In₂B₃N₅ (Imm2, #44) was studied in PET-OMAD-S (machine-learned potential), where its formation energy equals -0.35 eV per atom. ordered PbS₀.₇₅Se₀.₂₅ (Pmmm, #47) was studied in WC (remark: doubtful: it includes the strain energy of another functional's geometry), where its formation energy equals -0.54 eV per atom. Within PBE+D3(BJ), an ultrathin sheet of CdTeMoO₆ (P4̄2₁m, #113) (1L) is found to have a formation energy of -1.52 eV per atom. Sc₂Ge₂S₅ (P3̄m1, #164) was studied in PET-OMAD-S (machine-learned potential) (remark: doubtful: it includes the strain energy of another functional's geometry), where its formation energy equals -1.16 eV per atom. Within PET-MAD-S 1.6+D3(BJ) (machine-learned potential), SrSbSe₂F (P4/nmm, #129) is found to have a formation energy of -1.93 eV per atom. Within GGA-PBEsol, ordered ScAl₂.₅In₀.₅O₆ (R3, #146) is found to have a formation energy of -3.03 eV per atom. An ultrathin sheet of ordered Al₀.₂₅Ga₀.₇₅Te₀.₅Se₀.₅ was studied in r²SCAN (remark: doubtful: it includes the strain energy of another functional's geometry), where its formation energy equals -0.54 eV per atom. Pt₂Si₃ (P6₃/mmc, #194) was studied in optB88-vdW (remark: doubtful: it includes the strain energy of another functional's geometry), where its formation energy equals -0.43 eV per atom. Hf5ZrCN5 (Cm) was studied in WC (remark: doubtful: it includes the strain energy of another functional's geometry), where its formation energy equals -2.00 eV per atom. Within GGA-PBE, ReMo₃Sb₂S₄ (Pm, #6) is found to have a formation energy of -0.46 eV per atom. Within PET-OMAD-S (machine-learned potential), K2AlInTe4 (I-42m) is found to have a formation energy of -0.72 eV per atom. Within rSCAN, TaMoN2 (P-6) (remark: doubtful: it includes the strain energy of another functional's geometry) is found to have a formation energy of -0.80 eV per atom. ordered Sb₂Se₁.₅Te₁.₅ (Pm, #6) was studied in PBE+D3(BJ), where its formation energy equals -0.18 eV per atom. Within PW91, SnSi₂ (P3m1, #156) (remark: doubtful: it includes the strain energy of another functional's geometry) is found to have a formation energy of 0.17 eV per atom. Cu₂TlSe₂ (I4/mmm, #139) was studied in PET-MAD-S 1.6 (machine-learned potential), where its formation energy equals -0.32 eV per atom. Experimentally, it has a formation enthalpy of -118.6 kJ/mol (298 K, EMF of cells with a Cu+ solid electrolyte). AuTlSe₂ (I4̄m2, #119) was studied in r²SCAN+rVV10 (remark: doubtful: it includes the strain energy of another functional's geometry), where its formation energy equals -0.01 eV per atom. Within PET-OMat-S (machine-learned potential), ordered Cs₂Sb₁.₅As₁.₅ (Cm, #8) is found to have a formation energy of -0.40 eV per atom. Within SevenNet-l3i5 (machine-learned potential), orthorhombic CaZrO3 (Pnma) is found to have a formation energy of -3.25 eV per atom. Experiment gives it a formation enthalpy of -1766.9 kJ/mol, or -3.6625 eV/atom (298 K). In₆As₃Sb₂P (P31m, #157) was studied in GGA-PBEsol, where its formation energy equals -0.14 eV per atom. Within GGA-PBE, Sn₃Ge₆SeS₅Te₃ (P31m, #157) is found to have a formation energy of -0.21 eV per atom. Within r²SCAN, ordered Cs₀.₂₅K₀.₇₅TlO (P1, #1) is found to have a formation energy of -1.08 eV per atom. ordered PbS₀.₈Se₀.₂ (C2/m, #12) was studied in PW91 (remark: doubtful: it includes the strain energy of another functional's geometry), where its formation energy equals -0.58 eV per atom. GeSi9 (R3m) was studied in revPBE (remark: doubtful: it includes the strain energy of another functional's geometry), where its formation energy equals 0.02 eV per atom. Within GGA-PBEsol, CoRuPt₂Ni₄Si₈ (Cm, #8) is found to have a formation energy of -0.63 eV per atom.